cubic Hf1 Mg1 Pd2 [Fm-3m], +3% biaxial strain in (111), no Poisson relaxation by LDA => D(E) averaged from about 0.2 eV below to about 0.2 eV above EF 0.614 states/eV per atom, mean Fermi velocity ⟨vF⟩ 5.861 10⁵ m/s
TiNi3 [Fmmm] by r2SCAN => cell volume per atom 11.5 A^3/atom; vs experimental value: TiNi3 (P63/mmc): volume 11.67 Å³/atom (diffraction)
Ti2V3Cr [R-3m] by r2SCAN => cell volume per atom 14.4 A^3/atom
cristobalite-type PNO [I2_12_12_1], uniaxial strain ε = +1.6% along [100] by PBEsol => calculated minimum direct band gap 5.505 eV
tetragonal ordered Cs0.5Rb0.5CdP [P4mm] by PBEsol => ΔHf -0.36 eV/atom
SiI4 [I-42m] by HSE06+D3 => cell volume per atom 47.9 A^3/atom; vs experimental value: SiI4 (Pa-3): volume 42.98 Å³/atom (diffraction)
rhombohedral C4 Nb1 Ti3 [R-3m] by HSE12+SOC => calculated band-gap energy 0.00 eV
tetragonal Ag1 Cd1 Cu1 Ge1 S4 [I-4] by M06-SX => calculated minimum direct band gap 1.830 eV, harmonic average of the effective mass of holes over crystal directions 0.427 m₀
rhombohedral ordered Zn0.25Hg0.75Se [R3m] by HSE06 => calculated band-gap energy 0.20 eV
monoclinic Be1 Cd1 Te4 Zn2 [Cm] by r2SCAN => calculated band-gap energy 1.87 eV
hexagonal Ag1 Al5 [P-62m] by r2SCAN => (ρλ)_c 5.673 10⁻¹⁶ Ω m²
CdHgS2 [P-4m2], 4 + 4 superlattice by r2SCAN => crystallographic density Dx 6.089 g/cc, mean distance to the closest neighbouring atom 2.554 Å, unit-cell parameter a 4.177 Å, c lattice constant 23.58 Å, Cd–neighbour distance averaged over the 4 closest atoms 2.546 Å, Hg–neighbour distance averaged over the 4 closest atoms 2.566 Å